Computed values

compound; symmetry; system; theory; volume [Å³/atom]; measured
Ge5 Si5 Sn6; P3m1, trigonal; -1% biaxial strain parallel to (0001); PET-OMat-S+D3(BJ) (machine-learned potential); 26.0; -
Hf5 Mo4; P3̄m1, trigonal; -; r²SCAN+SOC; 18.8; -
BiSbTe3; R3m; -; HSE06+D3; 33.3; -
Ag1 Al1 Ni1 Pd3; P6̄m2, hexagonal; -; PET-OMat-S (machine-learned potential); 14.9; -
Cd1 Pb3 Se4; I4̄2m, tetragonal; -; r2SCAN; 37.1; -
Cr2 N5 Nb2 W1; Imm2, orthorhombic; -; MACE-MPA-0 (machine-learned potential); 10.0; -
antifluorite dirubidium oxide; -; -; HSE06; 25.9; volume 25.52 Å³/atom (diffraction)
Ag1 Cu2 In1 Ni2; P6̄m2, hexagonal; -; r2SCAN; 13.7; -
C₂H₉N₄O₄As; Cc, monoclinic; external pressure of 1.5 GPa; r²SCAN+D3(BJ); 8.4; -
Al3 Ni2; I4/mmm, tetragonal; uniaxial [100] strain of -1.2%; PBEsol; 12.5; -
Cu5 Ni1 Rh1; Cm, monoclinic; -; PBEsol; 11.6; -
Ba2IrPtO6; Fm-3m; -; MS0; 13.5; -
Al1 Co7; Fm3̄m, cubic; +1.6% biaxial strain parallel to (001); SevenNet-l3i5 (machine-learned potential); 11.1; -
Al1 Hf1 Pd6; Amm2, orthorhombic; -; MACE-MPA-0 (machine-learned potential); 15.7; -
C1 Ga2 Ge1 Mn4; P3̄m1, trigonal; -; PBEsol; 12.1; -
germanium (Ge); P4₃2₁2, tetragonal; -1.5% biaxial strain parallel to (100); HSE06; 20.2; unstrained Ge (P43212): volume 20.45 Å³/atom (diffraction)
C4 Hf1 Ti3; Cmmm, orthorhombic; -3% biaxial strain parallel to (001); TM; 10.2; -
Sr2AlNbO6; C2/m; -; PBEsol; 11.7; -
tetragonal LaVO4; I41/amd; +1.5% biaxial strain in the (001) plane; PBEsol; 15.3; unstrained LaVO4 (P21/c): volume 13.90 Å³/atom (293 K, diffraction)
Al4 Co5; I4/mmm, tetragonal; -1.5% biaxial strain parallel to (001); PBEsol; 11.6; -
Co2PtPd; P4/mmm; -; r2SCAN; 13.3; -
Ge3 Mo4 Si1 Zr4; Pm, monoclinic; -; r2SCAN; 17.3; -
Au3Ag4Cu2In3; P3m1; -; HSE06; 18.2; -
Nb3GaN; Cmcm; -; HSEsol; 14.1; -